Calculated properties

crystal, space group, case, functional, remark, result, measured
rhombohedral Co2PtNi2, "R3m, #160", "biaxial ε_∥ = +3.6%, (11-20) plane", EAM (force field), -, average volume per atom 12.3 Å^3/atom, -
monoclinic AgNiGe2O6, "C2/c, #15", -, PBE+U, -, maximum site-projected spin moment 1.800 Bohr magnetons, -
hexagonal MgBi, "P-6m2, #187", "biaxial ε_∥ = -1%, (0001) plane", GGA-PBEsol, -, strain component in the direction normal to (0001) 1.056 %, -
rhombohedral Hf2PtNiSn2, "R3m, #160", -, MACE-MPA-0 (machine-learned potential), -, stiffness matrix element C44 62.08 GPa, -
tetragonal BaSrHf2O6, "P4/mmm, #123", -, GGA-PBE, -, density 7.763 g/cm³; average nearest-neighbour interatomic distance 2.256 angstrom; a 5.898 angstrom; lattice parameter c 4.168 angstrom; average distance from the Hf site to its 6 nearest neighbors 2.085 angstrom, -
zinc-blende ZnSe, F-43m, -, PW91, -, average volume per atom 23.4 Å^3/atom, volume = 22.76 Å³/atom (diffraction)
monoclinic Ag3Cu9Sn4, "Pm, #6", +1.5% strain applied along the [001] axis, RPBE, -, applied uniaxial stress (σ > 0 for tension) 1.006 GPa, -
C3Ge3Si4, Imm2, -, GFN1-xTB (tight binding), without LO-TO splitting, maximum zone-center phonon frequency (no LO-TO splitting) 628 cm^-1, -